First-principles data

ZnAl2Se4 (I-4) (on the lattice of CdAl2Se4) was studied in DFT-PBEsol, where its mean distance to the closest neighbouring atom equals 2.435 Å and its mean bond length between the Zn site and its 4 nearest neighbours equals 2.503 Å. As measured, KYS2 (R-3m) has a band gap of 4.01 eV (doped, band edge in photoluminescence excitation). the potassium yttrium sulfide KYS2 (R-3m, No. 166) was studied in HSE06@PBE, where its calculated energy band gap equals 3.4 eV. Within DFT-PBEsol, LiIrIn2 intermetallic (Fm-3m, No. 225) (remark: without LO-TO splitting) is found to have a highest phonon wavenumber at q = 0 (without LO–TO splitting) of 329 1/cm. In the lab, Al2Ca (Fd-3m) shows a formation enthalpy of -100 kJ/mol. C15 Al2Ca was studied in DFT-PBEsol, where its formation energy from the elements equals -0.3 eV atom⁻¹. WTa2CN2 (P3m1, No. 156) was studied in DFT-PBEsol (remark: doubtful), where its room-temperature resistivity equals 32 micro-ohm cm. Within PET-MAD-S 1.6 (machine-learned potential), WSiC2 (P3m1, No. 156) is found to have a formation energy from the elements of 0.3 eV atom⁻¹. In the lab, unstrained SnAu5 (R32) shows a volume of 17.88 Å³/atom (diffraction). ζ′-SnAu5 (+1.6% uniaxial strain parallel to [0001]) was studied in MACE-MPA-0 (machine-learned potential), where its average volume per atom equals 19 A^3/atom. Within DFT-r2SCAN, tetragonal diplatinum silicide (-3% (001) biaxial strain) (remark: without LO-TO splitting) is found to have a highest phonon wavenumber at q = 0 (without LO–TO splitting) of 355 1/cm.